DFT results

WMoSe4 (P-6m2) / r2SCAN / calculated E_g 1.00 eV; vs experiment: Mo0.5W0.5Se2 (monolayer, P63/mmc): optical gap = 1.65 eV (monolayer, 12 K, photoluminescence)
NaCl-type HgS, at 2 GPa / r2SCAN / calculated E_g 0.00 eV; vs experiment: HgS (P3121) at ambient pressure: band gap = 2.1 eV (red form)
LaYO3 (P3m1), +3% uniaxial strain along [11-20], other dimensions held / PBEsol / calculated E_g 3.89 eV
ZrO2 (No. 137), +1.5% shear strain between [001] and [100] / r2SCAN / calculated E_g 4.55 eV; vs experiment: unstrained ZrO2 (tetragonal, P42/nmc): band gap = 5.8 eV
Ge3Si5 (P3m1) / PBEsol / calculated E_g 0.28 eV
InGaAlN3 (Imm2) / GW (G0W0 from PBE) / calculated E_g 1.94 eV
Ga5AsSb4 (No. 123) / PBEsol / calculated E_g 0.00 eV; vs experiment: GaAs0.2Sb0.8 (alloy, F-43m): band gap = 0.68 eV (polycrystal, 300 K, optical)
ZrSe2 (P-3m1) / HSE06 (remark: doubtful: the step to a band edge, which was taken from another method's bands, may not hold here) / calculated E_g 0.63 eV; vs experiment: band gap = 1.18 eV